Calculated properties

Task: estimate the MACE-MPA-0 (machine-learned potential) result for pyrite-type NiAs₂ (remark: without LO-TO splitting).
Answer: highest zone-center phonon frequency 251 cm-1

Q: What does Tersoff (force field) give for ordered Ge₀.₇₅Si₀.₂₅ (P3m1) (+1.5% isotropic strain within the (0001) plane) (remark: without LO-TO splitting)?
A: The highest zone-center phonon frequency is 422 cm-1.

Task: estimate the PET-MAD-S 1.6 (machine-learned potential) result for Re2N3F3 (C2) (remark: without LO-TO splitting).
Answer: highest zone-center phonon frequency 1139 cm-1

Q: What does MACE-MPA-0 (machine-learned potential) give for ordered In₀.₅Ga₀.₅Se₀.₂₅Te₀.₇₅ (Fmm2) (remark: without LO-TO splitting)?
A: The highest zone-center phonon frequency is 229 cm-1.

Q: What does GGA-PBEsol give for Li₂MnCoP₂ (P4̄m2) (-0.5% isotropic strain within the (001) plane) (remark: without LO-TO splitting)?
A: The highest zone-center phonon frequency is 429 cm-1.

Q: What does GGA-PBE give for ordered In₀.₅Al₀.₅P₀.₅Sb₀.₅ (Pmm2) (remark: without LO-TO splitting)?
A: The highest zone-center phonon frequency is 348 cm-1.

Q: What does PET-MAD-S 1.6 (machine-learned potential) give for Ba₂SbI (P4/mmm) (remark: without LO-TO splitting)?
A: The highest zone-center phonon frequency is 116 cm-1.

Task: estimate the PET-OMat-S (machine-learned potential) result for HfMoN (Pm) (remark: without LO-TO splitting).
Answer: highest zone-center phonon frequency 600 cm-1

Task: estimate the DFT-LDA result for LiBiO3 (R-3c) (remark: without LO-TO splitting).
Answer: highest zone-center phonon frequency 612 cm-1

Q: What does PW91 give for Ta₂Cu (P4/mmm) (remark: without LO-TO splitting)?
A: The highest zone-center phonon frequency is 238 cm-1.

Experiment gives unstrained ZnS (F-43m) a highest zone-centre phonon of 277.5 cm⁻¹ (16 K, Raman scattering).
Task: estimate the Stillinger-Weber (force field) result for cubic ZnS (uniaxially strained by +1% along [111]) (remark: without LO-TO splitting).
Answer: highest zone-center phonon frequency 474 cm-1

Q: What does PET-OMat-S (machine-learned potential) give for RuPtRh₂Al₈ (C2/m) (remark: without LO-TO splitting)?
A: The highest zone-center phonon frequency is 390 cm-1.

Task: estimate the MACE-MPA-0+D3(BJ) (machine-learned potential) result for YSc2N3 (P-3m1) (-2.4% biaxial strain in the (0001) plane) (remark: without LO-TO splitting).
Answer: highest zone-center phonon frequency 671 cm-1

Task: estimate the SevenNet-0 (machine-learned potential) result for LaBiGa2O6 (P-3m1) (remark: without LO-TO splitting).
Answer: highest zone-center phonon frequency 659 cm-1

Q: What does MACE-MPA-0 (machine-learned potential) give for WNi₃GeSi₃ (Pm) (remark: doubtful: it relaxed to a cell whose proportions differ from the given one's by over 8%; without LO-TO splitting)?
A: The highest zone-center phonon frequency is 371 cm-1.

Q: What does MACE-MPA-0 (machine-learned potential) give for AsFe₂SbO₆ (R3m) (remark: not the ground state; without LO-TO splitting)?
A: The highest zone-center phonon frequency is 695 cm-1.

Task: estimate the r²SCAN+rVV10 result for GeO (P4/nmm) (remark: without LO-TO splitting).
Answer: highest zone-center phonon frequency 517 cm-1

Task: estimate the r²SCAN result for LaH₂ (Fm3̄m) (fixed LuH₂ cell) (remark: without LO-TO splitting).
Answer: highest zone-center phonon frequency 1374 cm-1

Q: What does GGA-PBEsol give for CsNO (Amm2) (remark: without LO-TO splitting)?
A: The highest zone-center phonon frequency is 1469 cm-1.

Task: estimate the r²SCAN result for In₂NP (P3m1) (remark: without LO-TO splitting).
Answer: highest zone-center phonon frequency 496 cm-1

Q: What does PBE+D3(BJ) give for Al2TeSe (R3m) (on the lattice of Ga2TeSe) (remark: without LO-TO splitting)?
A: The highest zone-center phonon frequency is 447 cm-1.

Q: What does optB86b-vdW give for InGaS2 (P-6m2) (remark: without LO-TO splitting)?
A: The highest zone-center phonon frequency is 330 cm-1.

Q: What does GGA-PBEsol give for rock-salt HfC (Fm-3m) (-3% biaxial strain in the (001) plane) (remark: without LO-TO splitting)?
A: The highest zone-center phonon frequency is 535 cm-1.

In the lab, SrTiO3 (Pm-3m) shows a highest zone-centre phonon of 546 cm⁻¹ (cubic perovskite, earlier experimental reports).
Q: What does rigid-ion Morse (force field) give for cubic SrTiO3 (Pm-3m) (remark: without LO-TO splitting)?
A: The highest zone-center phonon frequency is 689 cm-1.

Q: What does GGA-PBEsol give for CsSbP2O8 (P-3) (-1.6% uniaxial strain along [0001]) (remark: without LO-TO splitting)?
A: The highest zone-center phonon frequency is 1224 cm-1.

Q: What does GFN1-xTB (tight binding) give for ordered In₀.₅Ga₂.₅P₂ (R3m) (remark: without LO-TO splitting)?
A: The highest zone-center phonon frequency is 334 cm-1.

Q: What does SevenNet-l3i5 (machine-learned potential) give for AsAlN₂ (P3m1) (remark: doubtful: it relaxed to a cell whose proportions differ from the given one's by over 8%; without LO-TO splitting)?
A: The highest zone-center phonon frequency is 767 cm-1.

In the lab, unstrained TaAs (non-centrosymmetric body-centred tetragonal, I41md) shows a highest zone-centre phonon of 260.9 cm⁻¹ (single crystal, 300 K, polarized Raman scattering).
Q: What does PET-OMat-S (machine-learned potential) give for TaAs (I4₁md) (-1.5% isotropic strain within the (110) plane) (remark: without LO-TO splitting)?
A: The highest zone-center phonon frequency is 275 cm-1.

Task: estimate the MACE-MPA-0 (machine-learned potential) result for GeZr₂O₆ (C2) (remark: without LO-TO splitting).
Answer: highest zone-center phonon frequency 840 cm-1

Q: What does MACE-MPA-0 (machine-learned potential) give for ordered TiSi₀.₆₂₅Ge₀.₃₇₅ (Cm) (remark: without LO-TO splitting)?
A: The highest zone-center phonon frequency is 392 cm-1.

Q: What does MACE-MPA-0 (machine-learned potential) give for fluorite-type CoSi₂ (uniaxially strained by -3% along [110]) (remark: without LO-TO splitting)?
A: The highest zone-center phonon frequency is 336 cm-1.

Task: estimate the GGA-PBE result for Pb₂SnTiO₆ (Pmm2) (remark: without LO-TO splitting).
Answer: highest zone-center phonon frequency 772 cm-1